First-principles data

DFT-LDA run on InGaBi2 (P4/mmm), +4.5% (001) biaxial strain finished: mean atomic volume = 27.4 Å³ per atom
DFT (PBEsol) run on titanium monosilicide (Cmmm), -0.8% uniaxial strain parallel to [001] finished: mean atomic volume = 14.1 Å³ per atom
SCAN run on TaWCSi (C2/m), +1.2% (001) biaxial strain finished: mean atomic volume = 13.0 Å³ per atom
DFT (PBEsol) run on copper(I) oxide (R-3m), +2.4% uniaxial strain parallel to [1-100] finished: mean atomic volume = 20.2 Å³ per atom; vs lab value: unstrained Cu2O (Pn-3m): volume = 12.96 Å³/atom (diffraction)
r2SCAN meta-GGA run on YScSi2O7 (C2), +3.6% (001) biaxial strain finished: mean atomic volume = 12.6 Å³ per atom
DFT (PBEsol) run on mercury telluride (F-43m) finished: mean atomic volume = 34.8 Å³ per atom; vs lab value: volume = 33.70 Å³/atom (diffraction)
DFT-LDA run on D022 TiAl3 (I4/mmm), at 1.5 GPa finished: mean atomic volume = 15.0 Å³ per atom
r2SCAN meta-GGA run on CuSn4 (Ccce), +3% (010) biaxial strain finished: mean atomic volume = 24.4 Å³ per atom
DFT-LDA run on SbGaAs2 (R3m) finished: mean atomic volume = 27.1 Å³ per atom
DFT (PBE) run on C11b tungsten disilicide, -1.5% uniaxial strain parallel to [100] finished: mean atomic volume = 13.6 Å³ per atom; vs lab value: unstrained WSi2 (I4/mmm): volume = 13.48 Å³/atom (diffraction)
SevenNet-l3i5 (machine-learned potential) run on Cs2Pt3S2Se2 (Fmm2) finished: mean atomic volume = 30.2 Å³ per atom
AM05 run on orthorhombic barium metaplumbate finished: mean atomic volume = 16.3 Å³ per atom; vs lab value: volume = 15.44 Å³/atom (diffraction)
PBE+D3(BJ) run on WMo3Te8 (Pm) finished: mean atomic volume = 24.2 Å³ per atom
Tersoff (force field) run on Si5Ge3 (P-43m), -3% (110) biaxial strain finished: mean atomic volume = 20.1 Å³ per atom
DFT (PBE) run on GaAlN2 (P3m1), +2% uniaxial strain along [1-100] finished: mean atomic volume = 11.3 Å³ per atom
DFT (PBE) run on HfSnS4 (P-4m2), under 6 GPa pressure finished: mean atomic volume = 20.5 Å³ per atom